DFT results

With DSH, we obtain for MgO3Si [Pbca] (under +3% shear between [010] and [001]) a calculated direct band gap of 8.795 eV. Experiment gives unstrained MgO3Si (enstatite, Pbca) a band gap of 8.8 eV (300 K, normal-incidence specular reflectance). With GW (G0W0 from PBEsol), we obtain for BiGe2ScTe5 [P3m1] (-1% (0001) biaxial strain) a calculated direct band gap of 0.918 eV. With r²SCAN+rVV10, we obtain for ordered Cd0.5Zn0.5Te [Pna2_1] a calculated direct band gap of 1.401 eV. Calculations on Ag2CeK2S4 [C2/m] (under uniaxial strain of -3% in the [001] direction) with DFT-r2SCAN yield a calculated direct band gap of 0.571 eV. With rSCAN, we obtain for Ba2LaTaO6 [R-3] (+1.5% uniaxial strain along [1-100], other dimensions held) a calculated direct band gap of 4.198 eV. Calculations on CdClI [P2_1/m] with r²SCAN50 yield a calculated direct band gap of 5.958 eV. Calculations on BaBi2HfO6 [R3] with DFT-r2SCAN yield a calculated direct band gap of 3.427 eV. With PBE0, we obtain for Ca4Hf3O10 [I4/mmm] (constrained to the Sr4Hf3O10 lattice) a calculated direct band gap of 6.187 eV. Calculations on CdPb6S7 [I4/mmm] ((001) in-plane biaxial strain of +1%, no out-of-plane cell relaxation) with DFT-HSE06 yield a calculated direct band gap of 1.313 eV. With DD-RSH-CAM, we obtain for C20H12N4S4 [C2/c] (at p = 2 GPa) a calculated direct band gap of 2.349 eV. With DFT-HSE06, we obtain for AsAuSn [C2] a calculated direct band gap of 0.848 eV. With DFT-HSE06, we obtain for CsHS [P2_1/m] a calculated direct band gap of 4.206 eV. With DFT-HSE06, we obtain for CsRbAg6Te4 [C2/m] (+1.6% uniaxial strain along [001], other dimensions held) a calculated direct band gap of 2.995 eV, a total energy per atom referenced to zero strain of 0.566 meV per atom and a longitudinal stress in uniaxial tension (+) or compression (−) of 0.275 GPa. Calculations on Br2ClCs2Hg2I3 [Pm] with RS-DDH yield a calculated direct band gap of 4.069 eV. With TM, we obtain for AuBi2CuO2Se2 [P-4m2] a calculated direct band gap of 0.544 eV. With DFT-PBEsol, we obtain for N2O6SbSr4Ta [Amm2] a calculated direct band gap of 2.609 eV. Calculations on CsI5Zn2 [C2] with HISS+SOC yield a calculated direct band gap of 4.239 eV and a directional harmonic mean hole mass ⟨1/m_h*⟩⁻¹ of 0.896 m_e. Calculations on Mg2S5Se2Zn5 [R3m] with DFT-HSE06 yield a calculated direct band gap of 2.847 eV. Calculations on Br2I4In2Ti [C2/m] (constrained to the In2ZrBr2I4 lattice) with DFT-HSE06 yield a calculated direct band gap of 1.766 eV. With DD-RSH-CAM, we obtain for C4H6N6O3 [C2/c] (at p = 3 GPa) a calculated direct band gap of 5.185 eV. Calculations on ideal beta-cristobalite O2Si with DFT-PBEsol yield a calculated direct band gap of 5.439 eV. In the lab, O2Si (P42/mnm) shows an optical gap of 8.75 eV (single crystal, 290 K, optical absorption threshold). With HSE12s, we obtain for CSe2 [P4_2/mnm] a calculated direct band gap of 2.990 eV. Calculations on ordered Mg0.25Cd0.75Te [P-4m2] with DFT-HSE06 yield a calculated direct band gap of 1.864 eV. Calculations on Pb5S2Te3 [R-3m] with DFT-PBEsol yield a calculated direct band gap of 0.487 eV. With HSE06+D3, we obtain for C10H4O2Se4 [P-1] (constrained to the C10H4O2S4 lattice) a calculated direct band gap of 1.300 eV and a directional harmonic mean hole mass ⟨1/m_h*⟩⁻¹ of 1.986 m_e. Calculations on C6H4BCl3N2S [C2/m] with DD-r²SCANH yield a calculated direct band gap of 4.191 eV. With DD-r²SCANH, we obtain for C28H20N2O2S2 [P21/c] (at 2 GPa) a calculated direct band gap of 2.586 eV. With B3PW91, we obtain for Bi2CuAgO4 [P-6m2] (on the lattice of Y2CuAgO4) a calculated direct band gap of 3.003 eV. Calculations on Mg2SnZnSe4 [C2/m] with evGW0@r²SCAN yield a calculated direct band gap of 2.062 eV. Calculations on ScGeIO6 [P312] with mBJ (remark: doubtful: the cell's symmetry or starting geometry may have kept it from a lower structure) yield a calculated direct band gap of 2.233 eV. Calculations on Fe2K6O5 [Cm] (under uniaxial strain of -0.8% in the [001] direction) with DFT-HSE06 yield a calculated direct band gap of 2.880 eV and a longitudinal stress in uniaxial tension (+) or compression (−) of -0.245 GPa. With HSEsol, we obtain for GaAl5As4Sb2 [P3m1] (+5.4% shear strain between [0001] and [1-100]) a calculated direct band gap of 0.530 eV.